DFT results

Compound & Symmetry & Case & expt. & Theory & Volume [Å³/atom] \\
\hline
potassium lutetium sulfide & P6$_3$/mmc & - & KLuS2 (R-3m): volume 24.61 Å³/atom (301 K, diffraction) & HSE03 & 25.0 \\
Co$_4$RhNiAl$_6$ & Imm2 & -1% uniaxial strain parallel to [001] & - & PBEsol & 11.7 \\
Cd$_2$Be$_3$Te$_5$ & I$\bar{4}$m2 & - & - & PBEsol & 26.5 \\
InAlNSb & P3m1 & - & - & LDA & 20.6 \\
Sr2Mn2CP2 & C2/m & - & - & PBEsol & 17.3 \\
MnAgGa$_2$Te$_4$ & I$\bar{4}$2m & - & - & HSE06 & 32.0 \\
Co$_2$PdGeSi$_2$ & P4/mmm & - & - & PBEsol & 12.2 \\
ZrGaNi6 & P4/mmm & - & - & HISS & 11.8 \\
Sn$_2$SiGe$_2$ & R3m & ε$_{biax}$ = +2.4% in the (0001) plane & - & PBEsol & 27.6 \\
rhombohedral double perovskite Ba$_2$BiTaO$_6$ & - & at 4 GPa & - & r²SCAN & 15.4 \\
Na$_5$FCl$_4$ & I4/mmm & - & - & PBEsol & 22.2 \\
Cd3ZnS2Te2 & R3m & -1% biaxial strain in the (0001) plane & - & optB88-vdW & 29.2 \\
Ge$_5$Si$_7$C$_4$ & Pm & - & - & GFN1-xTB (tight binding) & 16.8 \\
Ru$_2$Co$_2$Ni & I4mm & - & - & PET-OMat-S (machine-learned potential) & 11.9 \\
CsH3Zn2S2O10 & C2/m & - & - & PBEsol & 12.7 \\
Hg$_3$SeTe$_2$ & C2 & - & - & LC-ωPBE & 30.3 \\
Ni$_2$Pd$_4$Cu$_3$In$_3$ & P3m1 & at 9 GPa & - & r²SCAN & 14.0 \\
Ta2IrAl5 & C2/m & - & - & PET-OMat-S (machine-learned potential) & 16.1 \\
stibnite antimony(III) sulfide & - & +1.5% uniaxial strain parallel to [001] & unstrained Sb2S3 (Pnma): volume 24.37 Å³/atom (diffraction) & rev-vdW-DF2 & 24.4 \\
SrCaNb2O6 & Pmn21 & - & - & PET-OMat-S (machine-learned potential) & 13.1 \\
Mg$_4$CdHgTe$_6$ & P1 & - & - & HSE06 & 34.2 \\
Ga$_6$P$_2$AsSb$_3$ & P3m1 & ε$_{biax}$ = +1% in the (0001) plane & - & MS-B86bl & 25.7 \\
Pb$_2$SnTiO$_6$ & Fm$\bar{3}$m & ε$_{biax}$ = +2.25% in the (001) plane & - & r²SCAN & 13.3 \\
Cs$_2$Cu$_2$SnTe$_4$ & C222 & - & - & r²SCAN & 34.6 \\
Sc$_2$SbTe & Pmmn & - & - & r²SCAN & 26.0 \\
AgPSe & Pnma & ε$_{biax}$ = +1.6% in the (001) plane & - & r²SCAN & 23.0 \\
PtTaSe$_4$ & C2/m & - & - & r2SCAN+rVV10 & 22.9 \\
In$_3$P$_2$As & P$\bar{4}$m2 & P$\bar{4}$m2 configuration, 44% heteroatomic pairs & - & GFN1-xTB (tight binding) & 27.0 \\
NbWC$_2$ & Pmm2 & - & - & PET-OMAD-S (machine-learned potential) & 10.8 \\
C$_2$N$_2$Se$_3$ & Pnma & - & volume 21.32 Å³/atom (125 K, diffraction) & rVV10 & 21.1 \\
TaNb6WC4 & P3m1 & +0.5% biaxial strain in the (0001) plane & - & CHGNet 0.3.0 (machine-learned potential) & 14.1 \\
Ga$_5$InP$_4$Sb$_2$ & Pmm2 & - & - & PBEsol & 23.6 \\